DFT results

compound & space group & case & functional & remark & result & measured \\
\hline
Zr-Mn-Cu compound Zr$_{2}$MnCu & Immm & +3% biaxial strain in the (001) plane & r2SCAN meta-GGA & - & a-axis length 6.591 Å; b 6.640 Å; c 12.54 Å; mass per unit volume 7.283 g/cm3; mean nearest-neighbour distance 2.792 Å; d$_{min}$(Cu–first shell) 2.802 Å & - \\
CaAg2 & Imma & -2% biaxial strain in the (001) plane & r2SCAN meta-GGA & - & a-axis length 4.588 Å; b 7.147 Å; c 8.306 Å; mass per unit volume 6.238 g/cm3; mean nearest-neighbour distance 2.895 Å; d$_{min}$(Ca–first shell) 3.210 Å & CaAg2 (Imma): a = 4.68, b = 7.26, c = 8.14 Å (diffraction, on the paper's own axes) \\
Ir-Sn-Pb compound Ir$_{2}$SnPb$_{7}$ & Cm & +1% biaxial strain in the (001) plane & r2SCAN meta-GGA & - & a-axis length 9.502 Å; b 9.453 Å; c 5.948 Å; mass per unit volume 12.14 g/cm3; mean nearest-neighbour distance 2.848 Å; d$_{min}$(Sn–first shell) 2.722 Å & - \\
Ce2Se2BrCl & P-4m2 & -2% uniaxial strain along [001] & DFT (PBEsol) & - & a-axis length 4.345 Å; c 7.629 Å; mass per unit volume 6.380 g/cm3; mean nearest-neighbour distance 2.910 Å; d$_{min}$(Se–first shell) 2.874 Å; maximum first-shell Se–neighbour separation r$_{max}$ 3.783 Å & - \\
BiSb$_{5}$S$_{2}$Te$_{7}$ & Cm & - & rVV10 & - & a-axis length 22.42 Å; b 4.320 Å; c 10.35 Å; mass per unit volume 6.040 g/cm3; mean nearest-neighbour distance 2.974 Å; conventional unit cell angle β 103.0 deg & - \\
W2RuNi & P4/mmm & - & r2SCAN meta-GGA & - & a-axis length 3.818 Å; c 3.828 Å; mass per unit volume 15.70 g/cm3; mean nearest-neighbour distance 2.700 Å & - \\
Zr$_{2}$TiCo$_{2}$Si$_{3}$ (zirconium titanium cobalt silicide) & Cmc2$_{1}$ & - & r2SCAN meta-GGA & - & a-axis length 3.755 Å; b 9.930 Å; c 12.68 Å; mass per unit volume 6.074 g/cm3; mean nearest-neighbour distance 2.418 Å & - \\
Sc$_{4}$PSeS$_{2}$ & P2/m & -2% biaxial strain in the (100) plane & r2SCAN meta-GGA & - & a-axis length 6.568 Å; b 3.667 Å; c 6.422 Å; mass per unit volume 4.010 g/cm3; mean nearest-neighbour distance 2.599 Å; d$_{min}$(Se–first shell) 2.704 Å & - \\
Bi2Te3 & R-3m & - & r2SCAN meta-GGA & - & a-axis length 4.439 Å; c 29.57 Å; mass per unit volume 7.904 g/cm3; mean nearest-neighbour distance 3.145 Å; d$_{min}$(Bi–first shell) 3.113 Å; maximum first-shell Bi–neighbour separation r$_{max}$ 3.413 Å & a = 4.38 Å (trigonal), density 7.86 g/cm³ (tetradymite structure, from X-ray cell) \\
Cr4Al & I4/m & - & r2SCAN meta-GGA & - & a-axis length 6.415 Å; c 2.872 Å; mass per unit volume 6.604 g/cm3; mean nearest-neighbour distance 2.449 Å & - \\
beta-O & R$\bar{3}$m & at 0.5 GPa & HSE06+D3 & doubtful: the pseudopotential, basis or grid may have caused an error & a-axis length 3.319 Å; c 10.98 Å; mass per unit volume 1.522 g/cm3; volume change -8.708 % & O2 (β, R-3m) at ambient pressure: a = 3.307, c = 11.256 Å, density 1.495 g/cm³ (crystallographic) \\
CdPb$_{4}$S$_{3}$Se$_{2}$ & R3m & - & HSE06 hybrid DFT & - & a-axis length 4.203 Å; c 51.49 Å; mass per unit volume 7.558 g/cm3; mean nearest-neighbour distance 2.938 Å; d$_{min}$(Cd–first shell) 2.809 Å; maximum first-shell Cd–neighbour separation r$_{max}$ 2.880 Å & - \\